* Ga2Sc4YSrSi2S2 (space group Pmmn): PBEsol volume 20 Å³/atom
* Ti2HfC2As (space group P63/mmc): r2SCAN volume 13 Å³/atom
* Mo2Nb3IrTe8 (space group P1): r²SCAN+rVV10 volume 26 Å³/atom
* alpha-V2Pb3O8 (space group C2): r2SCAN volume 15 Å³/atom; vs measured: V2Pb3O8 (R-3m): volume = 16.27 Å³/atom (diffraction)
* AlGaCu2S4 (space group I-4): HSE06 volume 19 Å³/atom
* baryte (BaSO4): PBEsol volume 14 Å³/atom; vs measured: volume = 14.44 Å³/atom (diffraction)
* Sc6WN8 (space group Fm-3m): r2SCAN volume 12 Å³/atom
* VRb3Se3S (space group Pnma): r²SCAN+rVV10 volume 32 Å³/atom